BaSrAg2S2Se (space group Cm, monoclinic), P = 1 GPa by HLE17 -> calculated energy gap 1.86 eV
W3Ir5 (space group Amm2, orthorhombic), lattice parameters set to V3Ir5 values by MACE-MPA-0 (machine-learned potential) -> lowest zone-center optical phonon frequency (negative if imaginary) 111.1 cm^-1
HfTiSe2Te2 (space group P3m1, trigonal) by vdW-DF3-opt2 -> calculated energy gap 0.00 eV
WRuCu2 (space group I4/mmm) by DFT-HSE06 -> DOS within ~0.2 eV of EF 0.393 states/eV per atom, ⟨vF⟩ 6.767 10⁵ m/s
Sn3SeTe2 (space group Immm, orthorhombic) by DFT-PBEsol -> cell volume per atom 29.5 Å³/atom
MgCd3S4 (space group P-4m2) by PBE0 -> calculated energy gap 3.27 eV
ordered Mg0.5Zn0.5O (space group P3m1, trigonal), +2% biaxial strain parallel to (0001), zero out-of-plane strain by PET-OMat-S (machine-learned potential) -> strain-induced change in total energy 8.506 meV/atom, mean in-plane normal stress in the tension-positive convention 5.312 GPa
Ni6Ga4MgAl (space group I4/mmm, tetragonal) by vdW-DF2 -> DOS within ~0.4 eV of EF 0.494 states/eV per atom
CaY2Cu (space group P4/mmm, tetragonal) by DFT-PBEsol -> Debye characteristic temperature from elastic data 240.1 K
Ta2NiAl3 (space group P63/mmc, hexagonal) by r²SCAN+rVV10 -> DOS within ~0.4 eV of EF 0.412 states/eV per atom
Co2P2SeS (space group P21) by DFT (LDA) (remark: doubtful) -> hole conductivity effective mass (directional harmonic mean) 0.466 m₀
chalcopyrite cadmium tin diarsenide, ε_biax = +1.6% in the (110) plane by N12 (remark: without LO-TO splitting) -> highest Γ-point phonon frequency 216 cm^-1
Cs2KYCl6 (space group Fm-3m, cubic), lattice parameters set to Cs2KScCl6 values by RS-DDH -> calculated Eg^dir 8.477 eV
RbGaBiH (space group P3m1) by HISS+SOC (remark: doubtful: the gap is so narrow that the bands may be crossed or inverted) -> calculated energy gap 0.07 eV
GaB4P4Sb (space group I-4) by DFT-PBEsol -> total (electronic + ionic) dielectric constant 11.6
CaAg2 (space group Imma, orthorhombic), ε_biax = +3% in the (010) plane by DFT-HSE06 -> cell volume per atom 24.8 Å³/atom [observed: unstrained CaAg2 (Imma): volume 23.05 Å³/atom (diffraction)]
In4GaP4Bi (space group Imm2, orthorhombic) by DFT-r2SCAN -> lowest zone-center optical phonon frequency (negative if imaginary) 22.58 cm^-1
CaInSCl (space group R3m, rhombohedral) by optPBE-vdW -> hole conductivity effective mass (directional harmonic mean) 0.804 m₀
Hf3SnO8 (space group I-42m, tetragonal), +3.6% biaxial strain parallel to (001), zero out-of-plane strain by DFT-HSE06 -> calculated energy gap 4.90 eV
Cd2SnSiBi4 (space group I-4) by DFT-r2SCAN -> lowest zone-center optical phonon frequency (negative if imaginary) 16.53 cm^-1
Mg2BeS3 (space group Cc), +3% shear strain between [010] and [001] by v2-sregTM -> calculated Eg^dir 3.707 eV
NbMoSeTe3 (space group P3m1, trigonal) by rVV10 (remark: doubtful: two programs disagree under rVV10) -> net magnetization 0.09 μB per atom
Nb2Ru (space group I4/mcm, tetragonal) by DFT-HSE06 -> bulk modulus B 213 GPa
In4TeSe2S (space group Cm) by rVV10 -> cell volume per atom 31.5 Å³/atom
CuBrCl (space group P2/m) by OFR2 -> net magnetization 0.19 μB per atom
CaAuLi (space group Cm) by r²SCAN+SOC -> DOS within ~0.4 eV of EF 0.450 states/eV per atom
Ti4FeS4 (space group I4/m) by DFT-PBEsol -> bulk modulus B 117 GPa
Hf2TiTe6 (space group P-3m1) by optB88-vdW -> cell volume per atom 30.5 Å³/atom
ordered FeSn0.5Si1.5 (space group I4mm, tetragonal) by PBEsol+DMFT -> largest persistent d-electron local moment in the paramagnet 0.361 μ_B, max. instantaneous d moment 1.657 μ_B, effective mass enhancement 1.488
Al4N3P (space group P-43m, cubic), ε_biax = +0.75% in the (001) plane by DFT-r2SCAN (remark: doubtful: the gap is so narrow that the bands may be crossed or inverted) -> calculated energy gap 0.07 eV
half-Heusler lithium magnesium nitride by DFT-PBEsol -> cell volume per atom 10.2 Å³/atom
Zr2CoNi (space group P21/m, monoclinic), ε_biax = +1% in the (001) plane by DFT-HSE06 -> DOS within ~0.2 eV of EF 0.615 states/eV per atom, strain-induced change in total energy 1.582 meV/atom, mean in-plane normal stress in the tension-positive convention 1.737 GPa